Computed values

Calculations on CaHgI₂ (No. 166) (+3% biaxial strain in the (11-20) plane) with r²SCAN (remark: without LO-TO splitting) yield a highest zone-center phonon frequency of 208 cm⁻¹.
Experiment gives unstrained HgSe (F-43m) a highest zone-centre phonon of 133 cm⁻¹ (90 K, Raman scattering). With PET-OMAD-S+D3(BJ) (machine-learned potential), we obtain for orthorhombic HgSe (Pnma) (-0.75% isotropic strain within the (100) plane) (remark: doubtful: it relaxed to a cell whose proportions differ from the given one's by over 8%; without LO-TO splitting) a highest zone-center phonon frequency of 195 cm⁻¹.
With r²SCAN, we obtain for rhombohedral ordered Sn$_{0.2}$Ge$_{0.8}$S$_{0.2}$Se$_{0.8}$ (R3m) (-3% [0001] uniaxial strain, lateral dimensions fixed) (remark: without LO-TO splitting) a highest zone-center phonon frequency of 253 cm⁻¹.
With HSE, we obtain for TiNbAu (P4/nmm) (remark: without LO-TO splitting) a highest zone-center phonon frequency of 257 cm⁻¹.
With MACE-MPA-0 (machine-learned potential), we obtain for Ir2InGa (P4/mmm) (remark: without LO-TO splitting) a highest zone-center phonon frequency of 204 cm⁻¹.
Calculations on tetragonal Mn$_2$B (I4/mcm) with HSE (remark: without LO-TO splitting) yield a highest zone-center phonon frequency of 634 cm⁻¹.
With r²SCAN, we obtain for monoclinic Ag$_3$LiCs$_2$F$_6$ (C2) (remark: without LO-TO splitting) a highest zone-center phonon frequency of 427 cm⁻¹.
Calculations on trigonal Ag$_3$RbTe$_2$ (P$\bar{3}$m1) (+0.8% isotropic strain within the (0001) plane) with r2SCAN+D4 (remark: without LO-TO splitting) yield a highest zone-center phonon frequency of 225 cm⁻¹.
Calculations on cubic WSi (P2$_1$3) with MACE-MPA-0 (machine-learned potential) (remark: without LO-TO splitting) yield a highest zone-center phonon frequency of 399 cm⁻¹.
Calculations on LaSbO3 (R3m) with GGA-PBEsol (remark: without LO-TO splitting) yield a highest zone-center phonon frequency of 653 cm⁻¹.
With GGA-PBEsol, we obtain for orthorhombic OsMn$_2$Si (Pmmm) (remark: doubtful; without LO-TO splitting) a highest zone-center phonon frequency of 373 cm⁻¹.
Calculations on cubic CdRhIrTi (F$\bar{4}$3m) with HSE (remark: without LO-TO splitting) yield a highest zone-center phonon frequency of 211 cm⁻¹.